Computed values

BaGa$_2$MgP$_4$Sr in Cm, monoclinic | SevenNet-l3i5 (machine-learned potential) | arithmetic mean of the Voigt and Reuss shear moduli: 21.42 GPa | Hill-averaged Young's modulus: 55.79 GPa | ν$_{VRH}$: 0.302 | isotropic aggregate V$_P$: 4.315 km/s | v$_t$ (polycrystal): 2.298 km/s | elastic Debye temperature θ$_D$: 267.6 K
ordered Ta$_{0.5}$Nb$_{1.5}$CoSi$_2$ in C2, monoclinic | PET-OMat-S (machine-learned potential) | arithmetic mean of the Voigt and Reuss shear moduli: 129.4 GPa | Hill-averaged Young's modulus: 320.7 GPa | ν$_{VRH}$: 0.239 | isotropic aggregate V$_P$: 6.856 km/s | v$_t$ (polycrystal): 4.013 km/s | elastic Debye temperature θ$_D$: 546.3 K
MnCo3 in R-3m | MACE-MPA-0 (machine-learned potential) | arithmetic mean of the Voigt and Reuss shear moduli: 74.83 GPa | Hill-averaged Young's modulus: 187.0 GPa | elastic tensor component C$_{11}$: 234.8 GPa | elastic tensor component C$_{12}$: 93.91 GPa | elastic tensor component C$_{13}$: 43.11 GPa | elastic tensor component C$_{33}$: 290.1 GPa
Ru4ZnGa5 in P4/mmm | HSE06 hybrid DFT (remark: doubtful) | arithmetic mean of the Voigt and Reuss shear moduli: 84.28 GPa | Hill-averaged Young's modulus: 219.4 GPa | elastic tensor component C$_{44}$: 67.38 GPa | ν$_{VRH}$: 0.302 | isotropic aggregate V$_P$: 5.483 km/s | v$_t$ (polycrystal): 2.921 km/s
ordered Ga$_{1.5}$Al$_{1.5}$P$_2$N in P3m1, trigonal | PBEsol+SOC | arithmetic mean of the Voigt and Reuss shear moduli: 52.59 GPa | Hill-averaged Young's modulus: 134.9 GPa | elastic tensor component C$_{11}$: 173.8 GPa | elastic tensor component C$_{12}$: 68.04 GPa | elastic tensor component C$_{13}$: 55.55 GPa | elastic tensor component C$_{33}$: 229.1 GPa
BiLaO$_6$Pb$_2$ in R$\bar{3}$, rhombohedral | PET-OMat-S (machine-learned potential) | arithmetic mean of the Voigt and Reuss shear moduli: 34.19 GPa | Hill-averaged Young's modulus: 88.45 GPa | elastic tensor component C$_{11}$: 124.8 GPa | elastic tensor component C$_{12}$: 68.98 GPa | elastic tensor component C$_{13}$: 41.15 GPa | elastic tensor component C$_{33}$: 101.4 GPa
Mn$_3$NP in Cmcm, orthorhombic | r2SCAN meta-GGA (remark: doubtful) | arithmetic mean of the Voigt and Reuss shear moduli: 82.70 GPa | Hill-averaged Young's modulus: 201.1 GPa | ν$_{VRH}$: 0.216 | isotropic aggregate V$_P$: 5.978 km/s | v$_t$ (polycrystal): 3.599 km/s | elastic Debye temperature θ$_D$: 534.2 K
AsRhTh in F$\bar{4}$3m, cubic | MACE-MPA-0 (machine-learned potential) | arithmetic mean of the Voigt and Reuss shear moduli: 36.95 GPa | Hill-averaged Young's modulus: 101.7 GPa | elastic tensor component C$_{11}$: 191.1 GPa | elastic tensor component C$_{12}$: 109.7 GPa | elastic tensor component C$_{44}$: 34.66 GPa | ν$_{VRH}$: 0.376
AlNb$_3$ in P4/mmm, tetragonal | MACE-MPA-0 (machine-learned potential) | arithmetic mean of the Voigt and Reuss shear moduli: 58.66 GPa | Hill-averaged Young's modulus: 156.8 GPa | elastic tensor component C$_{11}$: 227.6 GPa | elastic tensor component C$_{12}$: 137.3 GPa | elastic tensor component C$_{13}$: 113.9 GPa | elastic tensor component C$_{33}$: 253.3 GPa
AgAl$_3$Cu$_3$ in R3m, rhombohedral | MACE-MPA-0 (machine-learned potential) | arithmetic mean of the Voigt and Reuss shear moduli: 34.44 GPa | Hill-averaged Young's modulus: 92.84 GPa | elastic tensor component C$_{11}$: 140.3 GPa | elastic tensor component C$_{12}$: 83.83 GPa | elastic tensor component C$_{13}$: 73.27 GPa | elastic tensor component C$_{33}$: 176.0 GPa
Co3BSn in Pm-3m | MACE-MPA-0 (machine-learned potential) | arithmetic mean of the Voigt and Reuss shear moduli: 81.33 GPa | Hill-averaged Young's modulus: 212.4 GPa | elastic tensor component C$_{11}$: 350.4 GPa | elastic tensor component C$_{12}$: 98.34 GPa | elastic tensor component C$_{44}$: 60.21 GPa | ν$_{VRH}$: 0.306
6H-SiC in P63mc | r2SCAN meta-GGA | arithmetic mean of the Voigt and Reuss shear moduli: 202.7 GPa | Hill-averaged Young's modulus: 468.9 GPa | elastic tensor component C$_{11}$: 523.2 GPa | elastic tensor component C$_{12}$: 110.3 GPa | elastic tensor component C$_{13}$: 51.66 GPa; vs measured: shear modulus 195 GPa (α (mainly 6H), ceramic, hot-pressed, Al-based sintering aid, ultrasonic wave speeds), Young's modulus 450 GPa (6H, approximate value), C11 500 GPa (6H, 300 K, ultrasonic resonance), C12 111 GPa (6-layer polytype, single crystal, 300 K), C13 50 GPa (6H, single crystal)